Rh2ZnGe (P4/mmm) was studied in AM05, where its formation energy equals -0.51 eV per atom.

Within PET-OMAD-S (machine-learned potential), tetragonal ZrTi2AgN (P4/mmm) is found to have a volume of 14.9 Å³/atom.

Within r²SCAN, tetragonal BeCdZn2Te4 (P-4m2) is found to have a volume of 28.6 Å³/atom.

Within HSE06, monoclinic ScGaAl2N4 (Pm) ((100) in-plane biaxial strain of -0.5%) is found to have a calculated bandgap of 4.40 eV.

Within r²SCAN, monoclinic GaAlB2N4 (Pm) ((010) in-plane biaxial strain of -1.5%) is found to have a longest center-to-vertex distance in the N coordination polyhedron of 1.683 angstrom and a strain perpendicular to the (010) plane of 0.764 %.

Within LDA, cubic Hf3Si (Pm-3m) (remark: doubtful) is found to have an electronic density of states near the Fermi level (within about 0.2 eV) of 0.854 states/eV per atom.

Within TPSS, orthorhombic TiRhPdAg (Pmmm) (remark: doubtful: it includes the strain energy of another functional's geometry) is found to have a formation energy of -0.42 eV per atom.

Within HSE12s, tetragonal Ti2NiAg (P4/mmm) is found to have a calculated bandgap of 0.00 eV.

Within LDA, trigonal KNaCu2Se2 (P-3m1) is found to have a Debye temperature from elastic constants of 288.0 K.

Within r2SCAN+D4, tetragonal Cs5AgI4 (I4/mmm) is found to have a formation energy of -1.51 eV per atom.

Within HISS+SOC, tetragonal BaMg4GeSi2 (P4/mmm) is found to have an electronic density of states near the Fermi level (within about 0.2 eV) of 0.069 states/eV per atom.

Within r2SCAN-L, tetragonal Mo2Ga (I4/mmm) is found to have a formation energy of -0.07 eV per atom.

Within r²SCAN, tetragonal ordered MgS0.4Te0.6 (I-4m2) ([110], [001] shear strain component = +5.4%) is found to have a strain energy E_s of 5.593 meV per atom and a stress in shear of 1.159 GPa.

Within LDA, LiInTe2 (P-3m1) (at 6 GPa) (remark: without LO-TO splitting) is found to have a highest phonon wavenumber at q = 0 (without LO–TO splitting) of 314 cm⁻¹.

rhombohedral Mo4C3 (R3m) was studied in PET-OMat-S (machine-learned potential), where its volume equals 11.3 Å³/atom.

B-type Sc2O3 (C2/m) (-1.5% uniaxial strain along [001]) was studied in PBEsol, where its strain energy E_s equals 2.384 meV per atom and its tension-positive uniaxial stress equals -4.663 GPa.

Within HSE06+D3(BJ), rhombohedral In2Sb2S3Se3 (R3m) (lattice fixed to that of Bi2Sb2S3Se3) is found to have a calculated bandgap of 1.29 eV.

cubic MgTe (F-43m) was studied in LDA, where its calculated bandgap equals 2.37 eV. In experiments on MgTe (F-43m), the band gap is 3.67 eV (2 K).

tetragonal Au5In (P4/mmm) was studied in HSE06 (remark: without LO-TO splitting), where its highest phonon wavenumber at q = 0 (without LO–TO splitting) equals 152 cm⁻¹.

Within revM11, trigonal Mg2CdO3 (P-3m1) ((10-10) in-plane biaxial strain of -0.8%) is found to have a calculated lowest direct band-gap energy E_dir of 9.760 eV.

trigonal SrCaNI (P-3m1) was studied in PBEsol, where its average electron effective mass equals 0.67 m_e.

Within r²SCAN, wurtzite GaSb (P63mc) is found to have a calculated bandgap of 0.39 eV. In experiments on GaSb (P63mc), the band gap is 0.84 eV (nanostructure, monochromated valence EELS onset).

monoclinic Sc6SiGe2Se3 (C2/m) was studied in r²SCAN, where its electronic density of states near the Fermi level (within about 0.4 eV) equals 0.214 states/eV per atom, its maximum phonon frequency at Γ (simulation cell) equals 326.9 cm⁻¹ and its Sc2GeSe–Sc2SiSe mixing energy (R-3m endmembers as reference) equals 0.007 meV per atom.

Within HSE06, wurtzite InP (P6_3mc) (uniaxial strain ∥ [11-20]: -0.8%) is found to have a mean lateral strain ε_lat of 0.212 %.